Computed values

Crystal & Symmetry & Case & Method & Remark & Result & observed \\
\hline
C$_{32}$H$_{30}$O$_8$S$_2$ & No. 2 & pressurized to 1.5 GPa & HSE06+D3(BJ) & - & computed energy band gap 1.17 eV & - \\
GdGaO$_3$ & No. 221 & - & mBEEF & - & mean atomic volume 11.1 Å³/atom & - \\
C$_{20}$Br$_{14}$N$_4$ & No. 2 & pressurized to 3 GPa & TPSSh & - & computed smallest valence-to-conduction band gap at the same k-point 1.874 eV & - \\
Mn3Co & I4/mmm & - & vdW-DF2 & doubtful: it includes the strain energy of another functional's geometry & E$_f$ 0.11 eV/atom & - \\
Ga$_9$SnBi$_2$ & No. 123 & - & r2SCAN & doubtful: it includes the strain energy of another functional's geometry & E$_f$ 0.22 eV/atom & - \\
Nb2Pb & I4/mmm & - & HSE06 & - & computed energy band gap 0.00 eV & - \\
Cu$_2$CdSnSe$_4$ & No. 25 & - & r2SCAN & - & reflectivity at 589 nm 24.17 %; RI at 589 nm 2.647; optical constant k at λ = 589 nm 0.814; RI at 193 nm 2.160; optical constant k at λ = 193 nm 1.833 & - \\
PbCdSe$_2$ & No. 186 & - & LDA & - & electron effective mass m* 0.24 mₑ & - \\
CaMg3Ti4N8 & P1 & - & PET-MAD-S 1.6 (machine-learned potential) & - & mean atomic volume 12.9 Å³/atom & - \\
HfMn$_3$Zn$_8$ & No. 156 & - & r2SCAN & - & near-Fermi-level density of states (DOS, window half-width ≈ 0.4 eV) 0.483 states/eV per atom; spin polarization near the Fermi level -42.68 %; maximum atom-resolved spin moment 4.059 Bohr magnetons & - \\
PbHgSe$_2$ & No. 156 & - & r2SCAN & - & mean atomic volume 30.2 Å³/atom & - \\
HfTi2MoC2N2 & C2 & Imm2 order & PBEsol & - & mean atomic volume 10.3 Å³/atom & - \\
Ti$_6$CuGa$_2$ & No. 189 & - & MACE-MPA-0 (machine-learned potential) & - & single-crystal elastic constant C44 58.46 GPa; ν$_H$ 0.338; v$_L$ (polycrystal) 5.433 km s⁻¹; transverse sound velocity v$_t$ of the polycrystalline aggregate 2.689 km s⁻¹; Debye temperature (elastic) 355.4 K & - \\
ScMn$_2$B$_6$ & No. 71 & alternating spin-up and spin-down (110) planes & PBEsol & - & mean atomic volume 8.4 Å³/atom & - \\
La$_3$TaS$_7$ & No. 63 & - & HSE06 & - & computed energy band gap 2.05 eV & - \\
Pd3Ni2 & C2/c & spins alternating (001) planes & r2SCAN & - & total magnetic moment per atom 0.00 Bohr magnetons per atom & - \\
LaI3 & - & sheet & PBEsol & - & directionally averaged hole effective mass (harmonic mean) 0.450 mₑ & - \\
ordered Hf$_{0.5}$Zr$_{0.5}$Mo$_2$O$_8$ & No. 5 & pressurized to 10 GPa & r2SCAN & - & directionally averaged hole effective mass (harmonic mean) 1.875 mₑ & - \\
CrVO4-type AlPO$_4$ & - & - & r2SCAN & - & E$_f$ -2.87 eV/atom & AlPO4 (phase not stated): formation enthalpy = -1733.8 kJ/mol (single crystal, 298 K) \\
Ru$_2$Co$_{11}$NiZn$_2$ & No. 139 & -1% (001) biaxial strain & PBEsol & - & ε$_⊥$ (normal to the (001) plane) 1.226 % & - \\
fluorite NpO$_2$ & - & - & HSEsol & - & computed energy band gap 2.46 eV & NpO2 (Fm-3m): optical gap = 2.85 eV (give or take 0.1, at room temperature, by optical absorption, on an epitaxial film) \\
rock-salt ZnO & - & - & rev-vdW-DF2 & - & largest normal-mode wavenumber at the simulation cell's Brillouin-zone center 468.8 cm-1 & - \\
ZnSc4As4S & R3m & - & r2SCAN & - & electron effective mass m* 3.91 mₑ & - \\
Ge$_2$Sb$_2$Se$_5$ & No. 164 & ordered, space group P$\bar{3}$m1, 43% unlike pairs & r²SCAN+rVV10 & - & mean atomic volume 25.2 Å³/atom & - \\
Nb$_5$WMn$_4$ & No. 123 & - & PET-OMat-S (machine-learned potential) & - & compression modulus 211 GPa & - \\
CsNbS2 & P-6m2 & - & PET-OMat-S (machine-learned potential) & - & single-crystal elastic constant C44 35.34 GPa; ν$_H$ 0.255; v$_L$ (polycrystal) 4.864 km s⁻¹; transverse sound velocity v$_t$ of the polycrystalline aggregate 2.790 km s⁻¹; Debye temperature (elastic) 324.6 K & - \\
Zr$_2$Ni$_4$ZnAl & No. 164 & - & HSE06 & - & E$_f$ -0.53 eV/atom & - \\
TlCuSnTe3 & P21/m & - & PBEsol & - & average distance from the Tl site to its 6 nearest neighbors 3.284 Å & - \\
TiPt$_3$ & No. 59 & with the lattice vectors of TiNi$_3$ & r2SCAN & - & near-Fermi-level density of states (DOS, window half-width ≈ 0.2 eV) 0.355 states/eV per atom & - \\
ordered Nb$_{0.75}$Ta$_{0.25}$Ti & No. 123 & - & MACE-MPA-0 (machine-learned potential) & doubtful: it relaxed to a cell whose proportions differ from the given one's by over 8% & lowest Γ-point phonon frequency excluding acoustic modes (imaginary reported as negative) 36.63 cm-1 & - \\
Ti2Co4CuRh & P4/mmm & at 2.5 GPa & PET-OMat-S (machine-learned potential) & - & mean atomic volume 12.0 Å³/atom & - \\
HfTa$_3$C$_2$ & No. 12 & - & rVV10 & doubtful: it includes the strain energy of another functional's geometry & E$_f$ -0.58 eV/atom & - \\